Simulation summary

Formula & Symmetry & Case & experiment & Theory & Remark & Result \\
\hline
CaMg$_{3}$Se$_{4}$ & Cm & - & - & DFT (PBEsol) & - & static ε$_{r}$ 7.4 \\
VPt$_{3}$ & Pm$\bar{3}$m & - & saturation moment per atom = 0.025 μB (4.2 K, high-field magnetization to 150 kOe) & HSE06 hybrid DFT & doubtful & net magnetization 0.32 μ_B/atom \\
K3P & P63/mmc & - & - & DFT (PBEsol) & - & C$_{33}$ 35.24 GPa; C$_{44}$ 5.52 GPa; ν$_{VRH}$ 0.304; polycrystalline longitudinal elastic wave velocity v$_{l}$ 3.712 km s⁻¹; speed of sound (shear waves, polycrystal) 1.969 km s⁻¹; Debye temperature from elastic wave velocities 201.7 K \\
CsK$_{2}$TeH & P4/mmm & - & - & r2SCAN meta-GGA & - & average electronic part of the relative permittivity 3.676; directionally averaged long-wavelength refractive index 1.917; birefringence (n$_{e}$ − n$_{o}$) 0.005 \\
RbInPH & P63mc & - & - & PET-OMAD-S+D3(BJ) (machine-learned potential) & - & bulk modulus B$_{0}$ 35 GPa \\
Na$_{2}$SnCl$_{6}$ & P$\bar{3}$1m & - & - & DFT (PBEsol) & - & formation energy from the elements -1.36 eV per atom \\
Zr2SnS3Se3 & P3m1 & - & - & rVV10 & - & shear modulus (VRH average) 21.92 GPa; isotropic Young's modulus in the Voigt–Reuss–Hill (VRH) scheme 54.80 GPa; C$_{11}$ 111.4 GPa; C$_{12}$ 28.18 GPa; C$_{13}$ 13.37 GPa \\
RuAlCl$_{6}$ & R$\bar{3}$m & +1% uniaxial strain parallel to [0001] & - & rVV10 & not the ground state; doubtful: the run may have ended in a false, metastable or unconverged electronic or spin state & highest Gamma-point phonon wavenumber of the calculated cell 396.1 1/cm \\
A15 V$_{3}$Au & - & +2.4% biaxial strain parallel to (001), zero out-of-plane strain & - & OFR2 & doubtful: the average over energy may be far from the value at the Fermi level itself, and can even change the other way & density of states N(E) averaged over approximately E$_{F}$ ± 0.2 eV 1.756 states/eV per atom \\
Fr$_{2}$NaGaCl$_{5}$F & I4mm & [110]–[001] shear strain: +5.4% & - & r²SCAN+D3(BJ)-ATM & without LO-TO splitting & highest optical phonon frequency at Γ 454 1/cm \\
In$_{2}$Bi$_{2}$Te$_{5}$ & P$\bar{3}$m1 & - & - & rVV10 & - & average volume per atom 34.2 Å³/atom \\
ordered W$_{0.5}$Mo$_{0.5}$ & Fd$\bar{3}$m & - & - & r2SCAN meta-GGA & - & formation energy from the elements 0.00 eV per atom \\
AgHS & Aem2 & - & - & PBEsol+D3(BJ) & doubtful: it relaxed to a cell whose proportions differ from the given one's by over 8% & average volume per atom 16.4 Å³/atom \\
TiMoP & Pmmn & - & - & rVV10 & - & density of states N(E) averaged over approximately E$_{F}$ ± 0.2 eV 0.667 states/eV per atom \\
SbO2At & Cmcm & - & - & rVV10 & without LO-TO splitting & highest optical phonon frequency at Γ 603 1/cm \\
Rb$_{3}$ICl$_{2}$F$_{6}$ & C2/m & - & - & DFT (PBEsol) & - & average volume per atom 26.8 Å³/atom \\